Relaxed structures from a DFT study of interstitial Ni in Sc2O3 (Ia-3)

They can include metastable forms and reference structures, such as a clean host or a free molecule. Learned potentials proposed many of the starting structures, and made any amorphous part.

A periodic cell (NiO48Sc32, charge +2, atomic moments summing to 1.9 μB), relaxed in r2SCAN:
81
Lattice="0 0 -9.8336 0 9.8336 0 9.8336 0 0" pbc="T T T"
Sc 0.032 4.899 -9.83
O 3.53 1.288 -8.912
O 6.296 3.622 -8.935
O 1.43 6.194 -8.894
O 8.354 8.527 -8.802
O 8.899 1.412 -8.556
O 3.96 8.43 -8.564
O 0.956 3.513 -8.545
O 3.644 3.992 -8.46
O 5.964 6.397 -8.539
O 1.295 8.918 -8.47
O 6.203 0.959 -8.446
O 8.543 5.945 -8.349
Sc 4.895 2.454 -7.741
Sc 0.167 7.38 -7.721
Sc 2.809 0.019 -7.393
Sc 7.726 0.151 -7.368
Sc 7.042 4.749 -7.396
Sc 2.125 4.881 -7.371
Ni 7.386 7.367 -7.381
Sc 0.04 2.447 -7.022
Sc 4.767 7.351 -7.042
O 6.225 8.789 -6.413
O 1.291 0.907 -6.304
O 8.565 3.941 -6.318
O 3.64 5.814 -6.294
O 3.979 1.387 -6.219
O 5.871 3.486 -6.207
O 0.976 6.304 -6.199
O 8.805 8.338 -6.224
O 6.415 6.207 -5.96
O 1.406 3.612 -5.853
O 3.506 8.541 -5.87
O 8.474 1.277 -5.829
Sc 4.903 0.002 -4.933
Sc 2.464 2.095 -4.916
Sc 7.396 2.791 -4.896
Sc 0.016 4.9 -4.915
Sc 4.936 4.884 -4.913
Sc 2.472 7.007 -4.893
Sc 0.019 9.815 -4.897
Sc 7.371 7.706 -4.767
O 6.309 1.273 -4.008
O 3.55 3.62 -3.997
O 8.446 6.184 -3.957
O 1.405 8.526 -3.976
O 0.935 1.368 -3.634
O 8.913 3.511 -3.627
O 4.011 6.291 -3.641
O 5.833 8.455 -3.64
O 3.637 0.918 -3.546
O 6.225 3.962 -3.528
O 1.305 5.838 -3.528
O 8.557 8.878 -3.503
Sc 4.923 2.446 -2.822
Sc 0.034 7.354 -2.806
Sc 7.025 0.024 -2.47
Sc 2.822 4.902 -2.469
Sc 7.746 4.878 -2.46
Sc 2.11 9.83 -2.463
Sc 0.014 2.452 -2.109
Sc 4.902 7.379 -2.124
O 8.545 0.938 -1.403
O 1.298 3.981 -1.384
O 6.212 5.855 -1.427
O 3.63 8.896 -1.404
O 5.856 1.388 -1.303
O 4 3.533 -1.297
O 8.936 6.28 -1.289
O 0.925 8.441 -1.289
O 3.531 6.206 -0.955
O 6.324 8.55 -0.975
O 1.387 1.279 -0.934
O 8.461 3.626 -0.923
Sc 7.399 7.027 -0.163
Sc 0 0.015 -0.018
Sc 7.375 2.108 -0.034
Sc 2.47 2.805 -0.015
Sc 4.917 4.919 -0.031
Sc 2.465 7.726 -0.038
Sc 4.919 9.832 -0.016

A periodic cell (NiO48Sc32, charge +4), relaxed in r2SCAN:
81
Lattice="0 0 -9.8336 0 9.8336 0 9.8336 0 0" pbc="T T T"
O 3.529 1.291 -8.908
O 6.296 3.648 -8.947
O 1.408 6.193 -8.883
O 8.221 8.489 -8.685
O 8.889 1.394 -8.559
O 3.934 8.42 -8.58
O 0.953 3.511 -8.548
O 3.644 4.01 -8.471
O 6.083 6.531 -8.498
O 1.272 8.933 -8.469
O 6.188 0.988 -8.435
O 8.503 6.065 -8.217
Sc 4.88 2.471 -7.737
Sc 0.223 7.386 -7.687
Sc 2.807 0.031 -7.397
Sc 7.691 0.21 -7.364
Sc 7.079 4.696 -7.399
Sc 2.127 4.874 -7.369
Ni 7.386 7.369 -7.382
Sc 4.712 7.35 -7.076
Sc 0.055 2.432 -7.028
O 6.267 8.673 -6.546
O 1.291 0.894 -6.293
O 8.583 3.916 -6.33
O 3.663 5.804 -6.293
O 8.687 8.208 -6.266
O 3.982 1.394 -6.216
O 5.88 3.511 -6.205
O 1.002 6.317 -6.183
O 6.549 6.251 -6.079
O 1.406 3.613 -5.856
O 3.529 8.547 -5.881
O 8.474 1.257 -5.817
Sc 0.041 0.028 -4.851
Sc 4.857 0.027 -4.888
Sc 2.46 2.103 -4.926
Sc 7.399 2.793 -4.888
Sc 4.892 4.839 -4.892
Sc 0.019 4.899 -4.912
Sc 2.486 7.016 -4.88
Sc 7.369 7.674 -4.71
O 6.297 1.276 -4.023
O 3.546 3.619 -3.994
O 1.411 8.534 -3.977
O 8.435 6.171 -3.93
O 5.821 8.457 -3.663
O 0.938 1.373 -3.631
O 8.91 3.513 -3.625
O 4.025 6.282 -3.643
O 3.634 0.923 -3.543
O 6.22 3.966 -3.522
O 1.307 5.845 -3.528
O 8.561 8.873 -3.526
Sc 4.931 2.444 -2.814
Sc 0.043 7.355 -2.805
Sc 7.03 0.039 -2.485
Sc 2.814 4.915 -2.473
Sc 2.119 9.824 -2.458
Sc 7.739 4.867 -2.444
Sc 0.006 2.46 -2.115
Sc 4.892 7.384 -2.126
O 8.55 0.938 -1.408
O 1.301 3.981 -1.387
O 6.206 5.867 -1.403
O 3.628 8.894 -1.404
O 5.86 1.391 -1.305
O 3.996 3.531 -1.299
O 8.949 6.282 -1.267
O 0.909 8.457 -1.288
O 3.525 6.205 -0.953
O 6.334 8.566 -1.001
O 1.389 1.284 -0.936
O 8.473 3.629 -0.908
Sc 7.403 7.063 -0.219
Sc 4.894 4.876 -0.079
Sc 2.449 7.724 -0.052
Sc 4.915 0.006 -0.02
Sc 0.043 0.065 -0.036
Sc 7.372 2.113 -0.042
Sc 2.474 2.8 -0.004
Sc 0.081 4.88 -0.042

A periodic cell (NiO48Sc32), relaxed in r2SCAN with forces of up to 0.18 eV/Å left:
81
Lattice="0 0 -9.8336 0 9.8336 0 9.8336 0 0" pbc="T T T"
Sc 2.434 2.788 -9.823
O 3.533 1.288 -8.907
O 6.298 3.619 -8.896
O 1.39 6.148 -8.922
O 8.386 8.519 -8.919
O 3.986 8.433 -8.553
O 1.285 8.739 -8.594
O 8.882 1.378 -8.534
O 0.92 3.516 -8.54
O 8.512 5.81 -8.465
O 5.832 6.298 -8.549
O 6.184 0.937 -8.45
O 3.617 3.969 -8.439
Sc 9.798 7.287 -7.758
Sc 4.91 2.465 -7.727
Sc 2.891 0.004 -7.377
Sc 7.684 0.005 -7.379
Sc 2.105 4.914 -7.376
Sc 6.993 4.915 -7.377
Ni 0.548 9.785 -7.328
Sc 9.799 2.53 -7.005
Sc 4.912 7.371 -7.024
O 8.516 4.016 -6.292
O 3.616 5.867 -6.317
O 6.191 8.898 -6.305
O 1.285 1.096 -6.15
O 3.988 1.403 -6.197
O 5.83 3.538 -6.204
O 0.919 6.312 -6.216
O 8.901 8.475 -6.229
O 6.303 6.215 -5.859
O 8.385 1.317 -5.834
O 1.391 3.679 -5.833
O 3.539 8.55 -5.846
Sc 4.911 0.011 -4.904
Sc 2.464 2.154 -4.87
Sc 7.35 2.826 -4.909
Sc 4.904 4.94 -4.915
Sc 9.822 4.933 -4.907
Sc 2.432 7.05 -4.936
Sc 7.367 7.736 -4.925
Sc 9.788 0.048 -4.828
O 6.297 1.298 -3.963
O 3.53 3.654 -3.963
O 8.419 6.213 -3.986
O 1.374 8.565 -3.987
O 0.948 1.421 -3.568
O 8.884 3.529 -3.625
O 3.953 6.326 -3.64
O 5.846 8.438 -3.638
O 3.628 0.955 -3.508
O 6.19 3.994 -3.519
O 1.279 5.868 -3.525
O 8.515 8.888 -3.505
Sc 4.916 2.47 -2.797
Sc 9.82 7.37 -2.819
Sc 2.105 0.003 -2.455
Sc 6.997 0 -2.458
Sc 2.792 4.918 -2.462
Sc 7.717 4.92 -2.462
Sc 9.818 2.466 -2.096
Sc 4.913 7.365 -2.126
O 8.518 0.943 -1.412
O 1.277 3.969 -1.398
O 6.189 5.843 -1.402
O 3.625 8.879 -1.408
O 5.842 1.395 -1.284
O 3.955 3.512 -1.283
O 8.886 6.305 -1.296
O 0.941 8.421 -1.34
O 3.527 6.183 -0.958
O 6.293 8.536 -0.955
O 1.371 1.271 -0.922
O 8.414 3.623 -0.939
Sc 9.79 9.798 -0.067
Sc 7.36 2.103 0.001
Sc 4.904 4.899 -0.006
Sc 9.819 4.896 -0.014
Sc 7.351 7.009 -0.013
Sc 2.461 7.682 -0.046
Sc 4.908 9.825 -0.016

A periodic cell (NiO48Sc32, charge +1, atomic moments summing to 1 μB), relaxed in r2SCAN:
81
Lattice="0 0 -9.8336 0 9.8336 0 9.8336 0 0" pbc="T T T"
Sc 0.006 4.916 -9.826
O 3.528 1.276 -8.91
O 6.293 3.587 -8.934
O 1.407 6.2 -8.891
O 8.395 8.518 -8.81
O 8.914 1.406 -8.552
O 5.788 6.242 -8.603
O 3.97 8.429 -8.571
O 0.933 3.532 -8.544
O 3.624 3.965 -8.454
O 1.301 8.909 -8.459
O 6.215 0.93 -8.44
O 8.496 5.932 -8.388
Sc 4.901 2.436 -7.745
Sc 0.12 7.399 -7.694
Sc 2.814 0.004 -7.388
Sc 7.762 0.111 -7.352
Sc 7.007 4.788 -7.412
Sc 2.123 4.896 -7.375
Ni 7.389 7.364 -7.38
Sc 4.819 7.335 -7.071
Sc 0.034 2.463 -7.019
O 6.274 8.801 -6.377
O 1.312 0.934 -6.31
O 8.555 3.97 -6.324
O 3.636 5.826 -6.305
O 4.003 1.368 -6.22
O 5.854 3.495 -6.212
O 0.966 6.304 -6.194
O 8.98 8.49 -6.161
O 6.375 6.215 -5.954
O 1.407 3.624 -5.854
O 3.529 8.533 -5.872
O 8.476 1.314 -5.831
Sc 0.037 0.016 -4.89
Sc 2.483 2.102 -4.926
Sc 7.392 2.806 -4.912
Sc 0.009 4.91 -4.924
Sc 4.937 4.905 -4.923
Sc 2.471 7.019 -4.899
Sc 4.929 9.817 -4.937
Sc 7.429 7.731 -4.825
O 6.326 1.271 -4.006
O 3.551 3.621 -4.007
O 8.454 6.194 -3.968
O 1.424 8.544 -3.96
O 0.981 1.417 -3.61
O 8.91 3.516 -3.629
O 4.001 6.294 -3.648
O 5.867 8.435 -3.644
O 3.654 0.915 -3.546
O 6.22 3.969 -3.536
O 1.298 5.843 -3.526
O 8.575 8.895 -3.488
Sc 4.926 2.441 -2.827
Sc 0.033 7.365 -2.794
Sc 2.128 0.008 -2.453
Sc 7.03 0.008 -2.465
Sc 2.809 4.891 -2.477
Sc 7.738 4.891 -2.465
Sc 0.008 2.458 -2.103
Sc 4.903 7.368 -2.136
O 8.549 0.931 -1.394
O 1.281 3.986 -1.385
O 6.194 5.838 -1.442
O 3.637 8.89 -1.403
O 5.859 1.384 -1.301
O 3.955 3.482 -1.32
O 8.901 6.298 -1.286
O 0.934 8.44 -1.282
O 3.511 6.19 -0.969
O 6.316 8.539 -0.962
O 1.384 1.28 -0.923
O 8.443 3.629 -0.924
Sc 7.339 7.002 -0.105
Sc 7.376 2.094 -0.019
Sc 2.454 2.798 -0.005
Sc 4.897 4.884 -0.041
Sc 2.465 7.715 -0.03
Sc 4.926 9.824 -0.007
Sc 9.832 9.829 -0.007

A periodic cell (NiO48Sc32, charge +3, atomic moments summing to 1 μB), relaxed in r2SCAN with forces of up to 0.11 eV/Å left:
81
Lattice="0 0 -9.8336 0 9.8336 0 9.8336 0 0" pbc="T T T"
O 3.53 1.287 -8.911
O 6.289 3.611 -8.95
O 1.405 6.201 -8.881
O 8.233 8.477 -8.691
O 8.899 1.391 -8.555
O 5.938 6.373 -8.573
O 3.942 8.426 -8.574
O 0.945 3.519 -8.546
O 3.637 3.994 -8.465
O 1.275 8.928 -8.466
O 6.197 0.965 -8.432
O 8.491 6.038 -8.256
Sc 4.885 2.457 -7.742
Sc 0.19 7.401 -7.675
Sc 2.811 0.024 -7.393
Sc 7.05 4.712 -7.416
Sc 2.123 4.877 -7.372
Ni 7.386 7.366 -7.382
Sc 7.72 0.186 -7.348
Sc 4.747 7.33 -7.087
Sc 0.05 2.443 -7.022
O 6.279 8.694 -6.508
O 1.298 0.905 -6.298
O 8.572 3.934 -6.331
O 3.66 5.804 -6.297
O 3.99 1.381 -6.217
O 5.87 3.507 -6.208
O 0.996 6.308 -6.189
O 8.832 8.36 -6.19
O 6.539 6.255 -6.073
O 1.407 3.613 -5.854
O 3.532 8.534 -5.884
O 8.48 1.287 -5.814
Sc 4.877 0.009 -4.907
Sc 2.459 2.094 -4.925
Sc 7.397 2.799 -4.894
Sc 4.9 4.848 -4.897
Sc 0.019 4.901 -4.915
Sc 2.484 7.011 -4.887
Sc 0.028 9.824 -4.885
Sc 7.412 7.71 -4.747
O 6.305 1.269 -4.02
O 3.552 3.617 -4.002
O 1.418 8.526 -3.97
O 8.444 6.182 -3.944
O 5.844 8.45 -3.666
O 0.949 1.376 -3.629
O 8.91 3.516 -3.626
O 4.019 6.283 -3.647
O 3.642 0.912 -3.548
O 6.219 3.962 -3.529
O 1.305 5.84 -3.525
O 8.57 8.879 -3.488
Sc 4.929 2.443 -2.812
Sc 0.04 7.354 -2.794
Sc 7.031 0.026 -2.476
Sc 2.819 4.908 -2.468
Sc 7.739 4.876 -2.455
Sc 2.114 9.825 -2.464
Sc 0.007 2.456 -2.117
Sc 4.894 7.38 -2.137
O 8.55 0.937 -1.401
O 1.292 3.988 -1.381
O 6.197 5.854 -1.443
O 3.63 8.895 -1.407
O 5.859 1.384 -1.303
O 3.987 3.524 -1.301
O 8.925 6.285 -1.265
O 0.916 8.45 -1.282
O 3.518 6.206 -0.961
O 6.325 8.552 -0.988
O 1.385 1.282 -0.928
O 8.464 3.631 -0.912
Sc 7.357 7.023 -0.184
Sc 0.036 0.051 -0.033
Sc 7.374 2.101 -0.036
Sc 2.475 2.805 -0.005
Sc 0.058 4.892 -0.023
Sc 4.908 4.91 -0.042
Sc 2.453 7.723 -0.044
Sc 4.917 9.832 -0.016

A periodic cell (NiO48Sc32, charge +3, atomic moments summing to 2.8 μB), relaxed in r2SCAN with forces of up to 0.16 eV/Å left:
81
Lattice="0 0 -9.8336 0 9.8336 0 9.8336 0 0" pbc="T T T"
O 3.53 1.284 -8.911
O 6.295 3.622 -8.937
O 1.428 6.192 -8.889
O 8.32 8.52 -8.779
O 8.896 1.408 -8.557
O 3.952 8.422 -8.569
O 0.956 3.512 -8.545
O 3.643 3.991 -8.46
O 5.963 6.401 -8.54
O 1.285 8.915 -8.467
O 6.199 0.964 -8.441
O 8.538 5.952 -8.324
Sc 4.891 2.455 -7.738
Sc 0.174 7.373 -7.713
Sc 2.804 0.023 -7.392
Sc 7.718 0.162 -7.364
Sc 7.049 4.735 -7.401
Sc 2.131 4.877 -7.374
Ni 7.388 7.364 -7.38
Sc 4.762 7.361 -7.052
Sc 0.044 2.445 -7.026
O 6.232 8.78 -6.437
O 1.292 0.907 -6.304
O 8.569 3.934 -6.324
O 3.652 5.818 -6.298
O 3.979 1.388 -6.219
O 5.874 3.49 -6.206
O 0.986 6.312 -6.195
O 8.808 8.332 -6.222
O 6.451 6.213 -5.983
O 1.406 3.617 -5.855
O 3.509 8.543 -5.876
O 8.474 1.275 -5.828
Sc 4.899 0.006 -4.93
Sc 2.464 2.099 -4.918
Sc 7.395 2.788 -4.893
Sc 0.017 4.901 -4.915
Sc 4.931 4.877 -4.91
Sc 2.478 7.015 -4.888
Sc 0.024 9.82 -4.894
Sc 7.378 7.71 -4.762
O 6.309 1.271 -4.01
O 3.552 3.624 -4.001
O 8.438 6.186 -3.954
O 1.407 8.527 -3.974
O 0.938 1.371 -3.635
O 8.912 3.514 -3.629
O 4.012 6.289 -3.643
O 5.834 8.452 -3.647
O 3.639 0.917 -3.548
O 6.223 3.963 -3.526
O 1.302 5.84 -3.527
O 8.56 8.876 -3.505
Sc 4.924 2.446 -2.819
Sc 0.036 7.357 -2.801
Sc 7.029 0.026 -2.473
Sc 2.818 4.903 -2.469
Sc 7.74 4.875 -2.457
Sc 2.113 9.831 -2.463
Sc 0.013 2.453 -2.112
Sc 4.9 7.378 -2.129
O 8.546 0.937 -1.404
O 1.295 3.983 -1.382
O 6.209 5.859 -1.424
O 3.632 8.894 -1.405
O 5.857 1.386 -1.301
O 3.998 3.53 -1.296
O 8.935 6.284 -1.282
O 0.923 8.443 -1.286
O 3.529 6.205 -0.957
O 6.331 8.548 -0.977
O 1.383 1.275 -0.929
O 8.46 3.629 -0.921
Sc 7.391 7.026 -0.167
Sc 0.004 0.022 -0.02
Sc 7.376 2.11 -0.036
Sc 2.47 2.801 -0.013
Sc 0.036 4.895 0
Sc 4.912 4.914 -0.034
Sc 2.459 7.719 -0.043
Sc 4.919 9.832 -0.016

A periodic cell (NiO48Sc32), relaxed in r2SCAN with forces of up to 0.15 eV/Å left:
81
Lattice="0 0 -9.8336 0 9.8336 0 9.8336 0 0" pbc="T T T"
Sc 9.771 0.027 -9.82
Sc 7.356 2.1 -9.816
Sc 2.409 2.795 -9.813
Sc 9.797 4.917 -9.82
Ni 4.406 6.863 -9.363
O 3.485 1.286 -8.874
O 1.329 6.228 -8.894
O 8.399 8.553 -8.878
O 6.336 3.601 -8.833
O 8.862 1.407 -8.527
O 0.915 3.535 -8.534
O 3.955 8.51 -8.467
O 6.174 0.925 -8.43
O 3.626 3.938 -8.446
O 8.529 5.848 -8.423
O 5.95 6.359 -8.437
O 1.229 8.926 -8.42
Sc 4.893 2.443 -7.69
Sc 9.789 7.373 -7.705
Sc 7.692 0.003 -7.355
Sc 2.119 4.943 -7.402
Sc 2.771 0.014 -7.345
Sc 7.014 4.922 -7.33
Sc 9.809 2.475 -7.014
Sc 4.902 7.387 -6.894
O 1.253 0.953 -6.296
O 8.525 3.982 -6.289
O 3.606 5.848 -6.27
O 6.187 8.917 -6.264
O 3.944 1.396 -6.185
O 5.832 3.521 -6.177
O 0.922 6.318 -6.205
O 8.862 8.444 -6.187
O 1.382 3.645 -5.866
O 8.412 1.296 -5.844
O 6.284 6.205 -5.777
O 3.489 8.552 -5.803
Sc 4.883 0.009 -4.888
Sc 9.801 0.008 -4.908
Sc 2.421 2.124 -4.909
Sc 7.352 2.808 -4.899
Sc 4.889 4.906 -4.883
Sc 9.822 4.921 -4.92
Sc 2.423 7.019 -4.894
Sc 7.352 7.738 -4.882
O 6.282 1.288 -3.969
O 3.491 3.627 -3.973
O 8.427 6.213 -3.977
O 1.357 8.549 -3.972
O 0.903 1.409 -3.623
O 8.877 3.527 -3.627
O 3.944 6.305 -3.613
O 5.819 8.448 -3.608
O 3.588 0.944 -3.518
O 6.181 3.964 -3.497
O 1.255 5.855 -3.518
O 8.512 8.909 -3.512
Sc 4.883 2.44 -2.82
Sc 9.798 7.38 -2.814
Sc 2.059 0.02 -2.459
Sc 2.757 4.906 -2.453
Sc 7.717 4.922 -2.463
Sc 6.996 0.008 -2.448
Sc 9.798 2.471 -2.099
Sc 4.877 7.376 -2.098
O 8.507 0.953 -1.385
O 1.244 3.975 -1.383
O 6.201 5.837 -1.412
O 3.567 8.926 -1.389
O 5.824 1.417 -1.274
O 3.903 3.461 -1.313
O 8.883 6.311 -1.284
O 0.838 8.489 -1.308
O 3.426 6.184 -0.964
O 1.347 1.292 -0.923
O 8.397 3.631 -0.932
O 6.3 8.565 -0.944
Sc 4.975 4.72 -0.083
Sc 4.879 0.02 -0.004
Sc 7.37 7.036 -0.004
Sc 2.296 7.799 -0.006

A periodic cell (NiO96Sc64, charge +2, atomic moments summing to 1.9 μB), relaxed in r2SCAN:
161
Lattice="-9.8336 -9.8336 0 -9.8336 0 -9.8336 0 -9.8336 -9.8336" pbc="T T T"
O -11.316 -11.138 -18.631
O -13.714 -13.268 -18.362
O -16.031 -15.666 -18.278
Sc -12.635 -14.909 -17.217
Ni -12.293 -12.291 -17.209
Sc -11.949 -9.674 -17.2
Sc -14.91 -12.3 -16.865
Sc -9.813 -7.358 -16.847
O -13.446 -10.87 -16.232
O -16.043 -13.833 -16.128
O -10.871 -11.315 -16.055
O -8.554 -8.917 -16.138
O -15.698 -18.27 -16.043
O -13.809 -16.164 -16.036
O -13.269 -13.445 -15.787
O -18.272 -16.045 -15.684
O -11.212 -8.541 -15.666
Sc -7.376 -7.732 -14.75
Sc -12.279 -16.876 -14.731
Sc -14.747 -14.77 -14.738
Sc -17.226 -12.653 -14.729
Sc -9.822 -9.837 -14.731
Sc -12.301 -11.948 -14.592
O -13.362 -18.376 -13.813
O -16.13 -16.033 -13.829
O -11.233 -13.469 -13.787
O -8.445 -11.125 -13.815
O -13.362 -8.553 -13.834
O -10.765 -16.144 -13.462
O -15.666 -13.362 -13.47
O -13.835 -11.212 -13.459
O -8.913 -8.454 -13.468
O -10.768 -6.311 -13.455
O -13.458 -15.685 -13.362
O -18.372 -13.816 -13.354
O -8.546 -13.819 -13.355
O -6.213 -8.888 -13.359
O -11.119 -10.774 -13.336
Sc -14.755 -17.21 -12.643
Sc -9.815 -12.305 -12.623
Sc -11.941 -14.761 -12.272
Sc -16.851 -14.75 -12.292
Sc -12.652 -9.812 -12.275
Sc -7.726 -9.829 -12.29
Sc -2.809 -9.823 -12.312
Sc -11.931 -4.938 -12.308
Sc -4.936 -12.279 -11.96
Sc -9.829 -17.207 -11.941
Sc -14.757 -12.293 -11.929
Sc -9.833 -7.375 -11.935
O -11.125 -18.732 -11.222
O -8.538 -15.696 -11.224
O -13.462 -13.808 -11.231
O -16.045 -10.768 -11.228
O -6.205 -10.765 -11.228
O -11.127 -8.885 -11.229
O -8.55 -5.838 -11.213
O -10.766 -13.361 -11.113
O -18.751 -11.222 -11.113
O -8.896 -11.221 -11.124
O -13.815 -8.439 -11.129
O -3.984 -8.44 -11.122
O -5.861 -6.308 -11.128
O -10.749 -3.538 -11.125
O -11.221 -16.04 -10.771
O -16.147 -13.456 -10.781
O -6.306 -13.458 -10.767
O -13.359 -11.117 -10.777
O -3.517 -11.114 -10.796
O -8.442 -8.538 -10.779
O -11.221 -6.196 -10.749
Sc -12.284 -2.801 -9.992
Sc -17.193 -11.931 -9.854
Sc -2.471 -7.706 -9.853
Sc -9.837 -19.647 -9.845
Sc -7.375 -16.851 -9.833
Sc -14.748 -14.745 -9.835
Sc -9.832 -14.747 -9.828
Sc -12.29 -12.638 -9.829
Sc -7.396 -11.941 -9.844
Sc -14.749 -9.835 -9.832
Sc -9.839 -9.831 -9.83
Sc -4.924 -9.827 -9.84
Sc -12.291 -7.737 -9.84
Sc -7.374 -7.024 -9.838
Sc -9.814 -4.929 -9.83
O -8.437 -13.462 -8.89
O -11.23 -11.117 -8.895
O -16.146 -8.538 -8.898
O -6.312 -8.545 -8.901
O -13.372 -6.208 -8.917
O -3.529 -6.198 -8.901
O -8.421 -3.631 -8.892
O -5.881 -11.233 -8.552
O -8.887 -16.147 -8.54
O -13.814 -13.354 -8.549
O -15.695 -11.223 -8.549
O -10.777 -8.435 -8.545
O -0.942 -8.419 -8.547
O -8.9 -6.306 -8.542
O -8.543 -0.917 -8.454
O -11.12 -13.811 -8.438
O -8.553 -10.766 -8.445
O -13.468 -8.89 -8.442
O -3.637 -8.871 -8.433
O -6.208 -5.853 -8.445
O -11.139 -3.879 -8.352
Sc -9.838 -12.289 -7.721
Sc -14.772 -7.391 -7.736
Sc -4.928 -7.355 -7.725
Sc -9.676 -2.45 -7.718
Sc -7.739 -14.757 -7.376
Sc -16.847 -9.826 -7.373
Sc -11.946 -9.836 -7.372
Sc -7.044 -9.814 -7.387
Sc -7.708 -4.936 -7.362
Sc -2.806 -4.912 -7.377
Sc -9.823 -7.394 -7.024
Sc -4.914 -2.46 -7.028
O -13.466 -10.771 -6.312
O -8.543 -8.896 -6.305
O -11.114 -5.878 -6.317
O -1.284 -5.859 -6.308
O -6.199 -3.983 -6.304
O -8.891 -13.359 -6.2
O -10.772 -11.228 -6.201
O -5.851 -8.444 -6.208
O -3.974 -6.314 -6.205
O -8.872 -3.517 -6.197
O -6.331 -11.119 -5.857
O -3.521 -3.631 -5.855
O -6.315 -1.288 -5.858
O -11.222 -8.552 -5.85
O -8.439 -6.205 -5.848
Sc -12.295 -11.945 -4.921
Sc -9.837 -9.838 -4.914
Sc -4.936 -9.821 -4.92
Sc -7.376 -7.726 -4.911
Sc -2.46 -7.012 -4.91
Sc -9.827 -4.923 -4.909
Sc -4.912 -4.918 -4.92
Sc -0.002 -4.915 -4.918
Sc -7.356 -2.809 -4.905
Sc -4.919 -0.003 -4.921
O -8.438 -11.127 -3.968
O -6.308 -6.212 -3.97
O -1.391 -3.632 -3.973
O -8.889 -8.443 -3.622
O -5.855 -3.528 -3.625
O -3.985 -1.388 -3.636
O -11.122 -10.776 -3.518
O -6.2 -8.912 -3.537
O -3.623 -5.865 -3.52
Sc -9.827 -12.291 -2.821
Sc -4.916 -7.376 -2.815
Sc -7.732 -9.834 -2.458
Sc -7.024 -4.921 -2.459
O -3.631 -3.976 -1.414
O -5.837 -6.296 -1.282
O -8.453 -8.551 -0.921
Sc -4.929 -4.913 -0.019
